1. NaAgCl2 in P4/mmm: TPSS calculated minimum direct energy gap 3.553 eV
2. rhombohedral In$_{2}$AlGaO$_{6}$ in R3, #146, +0.75% [1-100]/[0001] shear strain: PBEsol mean nearest-neighbor separation 1.957 Å, d$_{min}$(Al–first shell) 1.890 Å, longest Al bond length in the first coordination shell 2.001 Å
3. WNbS$_{3}$Se, free-standing 2D crystal, ε$_{yy}$ = +1.5%, other strain components zero, y in-plane and ⊥ shortest lattice vector: PBE mean nearest-neighbor separation 2.460 Å, vertical height h between the lowest and highest atoms 3.261 Å, d$_{min}$(Nb–first shell) 2.453 Å, longest Nb bond length in the first coordination shell 2.597 Å
4. rock-salt lead(II) telluride: PBEsol theoretical density 8.366 g cm⁻³, mean nearest-neighbor separation 3.215 Å, cell parameter a 6.430 Å, Te-site bond length averaged over the 6 nearest neighbours 3.215 Å; vs experimental value: density 8.2379 g/cm³ (single crystal, 303.2 K), a = 6.452 Å (300 K)
5. tetragonal In$_{2}$GaAlSb$_{4}$ in P-4m2, #115, (001) in-plane biaxial strain of -1.2%: mBJ calculated minimum direct energy gap 0.819 eV
6. Sc3Fe2Si3 in Cmcm, +2.25% shear strain between [100] and [010]: TPSS density of states N(E) averaged over approximately E$_{F}$ ± 0.4 eV 0.601 states/eV per atom
7. 19H-silicon carbide, (0001) in-plane biaxial strain of -2.4%: Vashishta (force field) volume per atom 10.0 Å^3/atom; vs experimental value: unstrained SiC (P3m1): volume 10.34 Å³/atom (diffraction)
8. Ga2AsCl in Pmn21, -1% biaxial strain in the (001) plane: PBEsol calculated minimum direct energy gap 1.110 eV
9. orthorhombic MnFePtNi in Pmmm, #47, uniaxial strain ε = -1.5% along [100]: PBE longest Fe bond length in the first coordination shell 2.696 Å, mean strain normal to the load axis 0.748 %
10. tetragonal BiCuSeO in P4/nmm, #129, external pressure of 4 GPa: PBE (remark: without LO-TO splitting) top zone-centre optical mode 419 1/cm
11. CdZnSSe in P3m1: PET-OMat-S (machine-learned potential) C44 18.75 GPa, ν (Hill average) 0.324, speed of sound (longitudinal, polycrystalline) 4.076 km/s, v$_{t}$ (polycrystal) 2.081 km/s, Debye characteristic temperature from elastic data 237.8 K
12. Co3NiC2 in Pm: SevenNet-0 (machine-learned potential) E$_{f}$ 0.05 eV per atom
13. orthorhombic Rb$_{2}$NiTe$_{2}$ in Immm, #71, uniaxial strain ε = +2% along [010]: AM05 calculated electronic band gap 0.16 eV
14. tetragonal mercuric telluride in I-4m2, #119: WC calculated electronic band gap 0.00 eV; vs experimental value: HgTe (zincblende, F-43m): band gap 0.0 eV (298 K, zero-gap, direct)
15. WSeTe, free-standing 2D crystal, under an in-plane biaxial strain of +1.2%: PBEsol E$_{strained}$ − E$_{unstrained}$ 3.653 meV per atom, average in-plane stress (tensile positive) 1.495 N/m
16. orthorhombic TiNbGe$_{4}$ in F222, #22, external pressure of 20 GPa: r2SCAN longest Ti bond length in the first coordination shell 2.814 Å, ΔV/V$_{0}$ -10.80 %
17. GeSi4C5 in Cm: PET-OMat-S (machine-learned potential) minimum optical phonon frequency ω$_{min}$ at the Γ point (imaginary modes negative) 150.9 1/cm
18. rhombohedral TiBiAl$_{2}$O$_{6}$ in R3, #146: PBEsol volume per atom 10.3 Å^3/atom
19. orthorhombic KLiTa$_{2}$O$_{6}$ in Pmm2, #25: PBE0@PBE calculated minimum direct energy gap 4.812 eV
20. monoclinic tungstic oxide in P2$_{1}$/c, #14, (100) in-plane biaxial strain of +1.2%: PBEsol cell parameter a 7.559 Å, unit cell dimension b 7.588 Å, unit-cell parameter c 7.789 Å, theoretical density 6.894 g cm⁻³, mean nearest-neighbor separation 1.809 Å, d$_{min}$(O–first shell) 1.782 Å; vs experimental value: WO3 (monoclinic, P21/c): a = 7.297, b = 7.528, c = 7.68 Å (powder, P21/n setting, XRD Rietveld refinement, on the paper's own axes); unstrained WO3 (P21/c): density 7.29 g/cm³ (298 K)
21. PaC in Fm-3m: WC density of states N(E) averaged over approximately E$_{F}$ ± 0.2 eV 0.822 states/eV per atom, ⟨v$_{F}$⟩ 4.797 10⁵ m/s
22. CoF2 in P42/mnm: PET-OMat-S (machine-learned potential) bulk modulus B 97 GPa; vs experimental value: bulk modulus 108.7 GPa
23. Na2Au2TeSe in P4mm: PBEsol0 (remark: doubtful: the k-mesh, or the interpolation on it, may be too coarse) calculated electronic band gap 0.69 eV
24. hexagonal ScAl$_{3}$C$_{3}$ in P6$_{3}$/mmc, #194, (0001) in-plane biaxial strain of +2.25%: r2SCAN (remark: without LO-TO splitting) top zone-centre optical mode 862 1/cm
25. orthorhombic titanium monosilicide in Cmmm, #65, uniaxial strain ε = +0.8% along [001]: LDA (VWN) density of states N(E) averaged over approximately E$_{F}$ ± 0.2 eV 0.563 states/eV per atom
26. PbCdS2 in Pmn21: PBEsol (remark: doubtful: it includes the strain energy of another functional's geometry) E$_{f}$ -0.50 eV per atom
27. rhombohedral ordered AlP$_{0.8}$As$_{0.2}$ in R3m, #160: PBE C13 40.19 GPa, C33 157.6 GPa, C44 40.14 GPa
28. TiRu3Al6 in Amm2, -1% biaxial strain in the (010) plane: PBEsol density of states N(E) averaged over approximately E$_{F}$ ± 0.2 eV 0.431 states/eV per atom, E$_{strained}$ − E$_{unstrained}$ 2.921 meV per atom, average in-plane normal stress (+ tensile, − compressive) -3.394 GPa
29. orthorhombic Hf$_{2}$ZrTiO$_{8}$ in C222, #21, (001) in-plane biaxial strain of +4.5%, no out-of-plane cell relaxation: PBEsol (remark: doubtful) average electron effective mass 1.05 mₑ
30. ZrPdTe2S2 in P2/m: r2SCAN density of states N(E) averaged over approximately E$_{F}$ ± 0.2 eV 0.234 states/eV per atom
31. WMoO6 in P4/mmm, at 5 GPa: PBE (remark: doubtful) density of states N(E) averaged over approximately E$_{F}$ ± 0.2 eV 0.078 states/eV per atom
32. rhombohedral ordered ZnS$_{0.5}$Te$_{0.5}$ in R3m, #160, (0001) in-plane biaxial strain of +1.6%: PBEsol calculated minimum direct energy gap 0.319 eV